Calculated properties

compound & symmetry & functional & remark & bulk modulus K [GPa] & measured \\
\hline
Al₆PAs₂Sb₃ & P3m1 & PET-OMat-S (machine-learned potential) & - & 58 & - \\
Mg4Te3S & Cm & PET-MAD-S 1.6 (machine-learned potential) & - & 39 & - \\
Pt2AuCu & P4/mmm & MACE-MPA-0 (machine-learned potential) & - & 175 & - \\
Mn3Pb & P63/mmc & DFT-PBEsol & - & 133 & - \\
Be2Ge2PBi3 & C2 & PET-OMat-S (machine-learned potential) & - & 50 & - \\
AgHg₂InSe₄ & Cm & DFT-PBEsol & - & 46 & - \\
Zr₃Pt₂ & P-3m1 & PET-MAD-S 1.6 (machine-learned potential) & doubtful: it relaxed to a cell whose proportions differ from the given one's by over 8% & 141 & - \\
antifluorite Li₂S & - & DFT (LDA) & - & 46 & bulk modulus 41 GPa \\